Simulation summary

r2SCAN0 gives Cr (space group Im-3m, no. 229) an average volume per atom of 14.6 Å³ per atom. In the lab, Cr (Im-3m) shows a volume of 11.99 Å³/atom (diffraction). HSE predicts that pyrite-type PtAs$_2$ (structure from r2SCAN relaxation) has a theoretical band-gap energy of 0.60 eV. Experimentally, it has a band gap of 0.5 eV (polycrystal, thermal gap, approximate, sintered sample, resistivity vs temperature). r2SCANh predicts that CsCeCdSe3 (space group Cmcm) has a theoretical E$_g$^dir of 2.72 eV. As measured, CsCeCdSe3 (Cmcm) has a band gap of 2.4 eV (orthorhombic). revPBE predicts that hedenbergite (CaFeSi$_2$O$_6$) (remark: in its own antiferromagnetic order) has a net spin moment of 0.00 Bohr magnetons per atom. r²SCAN gives the Ir-Sn compound IrSn$_2$ (space group Fm-3m, no. 225) a lattice parameter a of 6.368 Å. As measured, IrSn2 (Fm-3m) has a = 6.338 Å (fluorite type). vdW-DF3-opt2 predicts that rutile MnF$_2$ (space group P4$_2$/mnm, no. 136) (remark: without LO-TO splitting) has a highest-frequency Γ mode without LO–TO splitting of 453 cm^-1. In the lab, it shows a highest zone-centre phonon of 476 cm⁻¹ (rutile, single crystal, 298 K, B2g, highest Raman-active mode; infrared modes not listed, Raman scattering). rev-vdW-DF2 predicts that CeAl2 (space group Fd-3m) has a Ce spin magnetic moment m$_s$ of 0.76 μB. In experiments on it, the ordered moment is 0.63 μB (for Ce, site-averaged ordered moment). BEEF-vdW predicts that NaYTe$_4$O$_{10}$ (space group P4$_2$/nbc, no. 133) has an average volume per atom of 17.8 Å³ per atom. In the lab, it shows a volume of 16.82 Å³/atom (298 K, diffraction). LAK gives CsTbCdSe$_3$ (cesium terbium cadmium selenide) (space group Cmcm, no. 63) an enthalpy of formation of -1.57 eV atom⁻¹. optB86b-vdW predicts that orpiment (As$_2$S$_3$) has an enthalpy of formation of -0.16 eV atom⁻¹. Experimentally, it has a formation enthalpy of -85.8 kJ/mol (α, orpiment, 298.15 K). r2SCAN0 gives CaGa$_2$O$_4$ (calcium gallium oxide) (space group Pna2$_1$, no. 33) a lattice parameter a of 10.278 Å, a b lattice parameter of 7.696 Å and a lattice parameter c of 9.096 Å. In the lab, it shows a = 10.189, b = 7.725, c = 9.032 Å (diffraction, on the paper's own axes). HSEsol predicts that BaFe$_2$Se$_3$ (barium iron selenide) (space group Pnma, no. 62) (remark: in its own antiferromagnetic order) has a net spin moment of 0.00 Bohr magnetons per atom. vdW-DF-cx gives La$_4$Cu$_6$MnS$_{10}$ (lanthanum copper manganese sulfide) (space group P-1, no. 2) a Mn spin magnetic moment m$_s$ of 4.12 μB. HSE06, changed by as much as spin-orbit coupling changes the semilocal one gives AlSb (aluminum antimonide) (space group F-43m, no. 216) (geometry optimized at the r²SCAN+rVV10 level) a theoretical band-gap energy of 1.56 eV. Experimentally, it has a band gap of 1.6 eV (sphalerite, 298 K). HISS gives TlInP$_2$Se$_6$ (space group P-1, no. 2) (geometry optimized at the r²SCAN+rVV10 level) a theoretical band-gap energy of 2.44 eV. LAK predicts that monoclinic Fe$_4$Al$_{13}$ has a lattice parameter a of 15.590 Å, a b lattice parameter of 8.071 Å, a lattice parameter c of 12.442 Å and an angle β between lattice vectors a and c of 107.88 °. Measurements on it find a = 15.495, b = 8.084, c = 12.491 Å (monoclinic, powder XRD, on the paper's own axes). r2SCANh predicts that B1 LiCl has an enthalpy of formation of -2.09 eV atom⁻¹. As measured, it has a formation enthalpy of -97.7 kcal/mol (single crystal, 298 K). GGA-PBE predicts that the Pr-Ni compound PrNi$_5$ (space group P6/mmm, no. 191) has a lattice parameter a of 4.991 Å and a lattice parameter c of 3.970 Å. Measurements on it find a = 4.95, c = 3.97 Å (Zn5Ca type). SCAN gives paraelectric SbSI an enthalpy of formation of -0.31 eV atom⁻¹. In experiments on SbSI (phase not stated), the formation enthalpy is -25.4 kcal/mol (vapour pressure measurement). r2SCAN0 gives Li$_2$Mo$_2$O$_5$(SeO$_3$)$_2$ (space group Pmn2$_1$, no. 31) a theoretical E$_g$^dir of 4.82 eV. MS2 predicts that Fe$_2$B$_2$O$_5$ (space group P-1, no. 2) has an average volume per atom of 10.0 Å³ per atom. LDA gives Zn$_2$MoO$_4$(SeO$_3$) (space group P2$_1$, no. 4) a lattice parameter a of 5.077 Å, a b lattice parameter of 8.112 Å, a lattice parameter c of 7.061 Å and an angle β between lattice vectors a and c of 98.81 °. LDA gives BaZnF$_4$ (barium zinc fluoride) (space group Cmc2$_1$, no. 36) an average volume per atom of 13.9 Å³ per atom. When it is measured, the volume is 14.93 Å³/atom (290 K, diffraction). vdW-DF-cx predicts that rock salt AgBr has an average volume per atom of 23.2 Å³ per atom. Experimentally, it has a volume of 24.04 Å³/atom (diffraction).